Computed values

We ran DFT-PBE on a (010)-oriented GeSiO₄ surface [Cmmm, no. 65] (12.4 Å film) and found that its electron affinity is 5.70 eV.
We ran DFT-PBE on ZrTiGe₂ (zirconium titanium germanide) [Amm2, no. 38] and found that its density of states within about 0.2 eV of the Fermi energy is 0.459 states/eV per atom and its average vF is 3.658 10⁵ m/s.
When the (10-10) surface of AlGa2N3 [P-3m1] (5.2 Å film) is calculated with DFT-PBE, the mean nearest-neighbor separation is 1.890 angstrom, the z_max − z_min of the slab's atomic positions is 3.925 angstrom and the smallest interatomic separation is 1.851 angstrom.
When a (110)-oriented fluorite-type Al₂Cu surface [Fm3̄m, no. 225] (10.1 Å film) is calculated with DFT (LDA), the density of states within about 0.2 eV of the Fermi energy is 0.330 states/eV per atom.
When Ta₂Nb₂C₃ (tantalum niobium carbide) [R3m, no. 160] is calculated with PET-OMAD-S (machine-learned potential) (remark: without LO-TO splitting), the highest optical phonon frequency at Γ is 693 cm-1.
When bulk HfO2 (phase not stated) is measured, the smallest direct gap is 5.9 eV. When the (100) surface of HfO2 [Pca21] (5.3 Å film) is calculated with HSE06@PBE, the calculated minimum direct energy gap is 5.917 eV.
When the (112̄0) surface plane of TaNbN₂ (tantalum niobium nitride) [P6̄m2, no. 187] (8.9 Å film) is calculated with DFT-PBEsol, the specific surface energy is 2.86 J/m2.
When a V_S⁰ center (site 2 of 2) in Cd₃S₂Se [P3m1, no. 156] (24-atom cell) is calculated with DFT-PBE, the mean radial displacement of the defect's first coordination shell (positive outward) is -0.116 angstrom and the maximum atomic displacement in the host lattice is 0.746 angstrom.
We ran DFT-PBE on Si₃GeO₈ [C2, no. 5] and found that its calculated largest Eg near the Fermi energy is 4.511 eV and its calculated HOMO-LUMO gap is 4.511 eV.
When a (110)-oriented CsCl-type caesium hydride surface (21.8 Å film) is calculated with PBE+D3(BJ) (remark: doubtful: it includes the strain energy of another functional's geometry), the specific surface energy is 0.25 J/m2.
When an Al_C center in soda ash [C2/m, no. 12] (1 in 8) is calculated with DFT-PBE, the lattice parameter along the a axis is 9.166 angstrom, the lattice parameter b is 5.401 angstrom, the length of lattice vector c is 6.281 angstrom, the average distance from the dopant site to its 3 nearest neighbors is 1.689 angstrom and the ΔV/V (per-atom volumes) is 5.601 %.
When a Cr_Mo center (site 1 of 3) in Mo-Ru-Co compound Mo₃Ru₆Co [P3m1, no. 156] (16.7% Cr) is calculated with DFT-r2SCAN, the density of states within about 0.4 eV of the Fermi energy is 0.925 states/eV per atom, the near-EF spin polarization is -4.65 % and the maximum local spin moment is 2.342 μB.
When TaNbGa6 [C2/m] is calculated with DFT-r2SCAN, the density of states within about 0.4 eV of the Fermi energy is 0.177 states/eV per atom.
We ran DFT-PBE on a (0001)-oriented ilmenite cadmium metastannate surface (4.9 Å film) and found that its electron affinity is 3.74 eV.
In the lab, TaS2 (P63/mmc) shows a work function of 5.6 eV. When a nanosheet of 2H-tantalum(IV) sulfide (2 layers) is calculated with PBE+D3(BJ), the vacuum work function is 5.96 eV.
We ran MACE-MPA-0+D3(BJ) (machine-learned potential) on a Bi_Te center in wurtzite zinc telluride (1 in 18) and found that its ΔE_sub is 1.62 eV.